Simulation summary

In the lab, Th2N2Te (I4/mmm) shows a volume of 21.81 Å³/atom (diffraction). r²SCAN gives Th2N2Te (space group I4/mmm) an average volume per atom of 22.2 Å³ per atom. GGA-PBEsol gives AgLiCuS2 (space group I-4m2) an average volume per atom of 15.6 Å³ per atom. GGA-PBE predicts that Pb3CuZr5 (space group P63/mcm, no. 193) ((10-10) plane strained biaxially by -0.5%) has an average volume per atom of 22.0 Å³ per atom. GGA-PBEsol gives ZrNbSi2 (space group Pmmm) an average volume per atom of 16.4 Å³ per atom. Experimentally, TiCaO3 (Pnma) has a volume of 11.18 Å³/atom (diffraction). r²SCAN predicts that orthorhombic TiCaO3 has an average volume per atom of 11.2 Å³ per atom. PET-OMAD-S (machine-learned potential) predicts that HfWO5 (space group Pm) (+2.4% uniaxial strain along [001]) has an average volume per atom of 13.8 Å³ per atom. PET-OMat-S+D3(BJ) (machine-learned potential) gives InGaSb2 (space group P3m1) an average volume per atom of 32.0 Å³ per atom. Experiment gives NiSi3P4 (I-42m) a volume of 17.22 Å³/atom (diffraction). GGA-PBE gives NiSi3P4 (space group I-42m, no. 121) an average volume per atom of 17.7 Å³ per atom.